formula  space group  method  volume per atom [Å3/atom]  observed
AlVO3  R-3  hybrid DFT (HSE06)  9  -
orthorhombic SiS2  -  rev-vdW-DF2  24  volume = 24.96 Å³/atom (diffraction)
Lu5Pt4  Pnma  DFT (r2SCAN)  21  -
Cs4V2O7  C2/m  r²SCAN+U  22  -
Co7O2(AsO6)(AsO4)  Imma  r²SCAN+U  11  -
Pd2S3  Pmmn  r²SCAN+rVV10  21  -
Cu2CdSnTe2S2  C2  r²SCAN+rVV10  25  -
SrIn2P2  P63/mmc  r²SCAN+rVV10  26  volume = 25.86 Å³/atom (90 K, diffraction)
Sr2Fe4GeP3  P4mm  DFT (r2SCAN)  18  -
PS2  P21  r²SCAN+rVV10  22  -
AgSbTe  C2/m  r²SCANh  30  -
Ni6AlGe  Fm-3m  DFT (r2SCAN)  11  -
Sr2CoSi2O7  C2/c  r²SCAN+U  14  -
Ca2NBr  R-3m  r²SCAN+rVV10  20  -
RaCaFe4O7  Cc  r²SCAN+U  14  -
γ''-FeN  -  DFT (PBEsol)  9  volume = 9.99 Å³/atom (diffraction)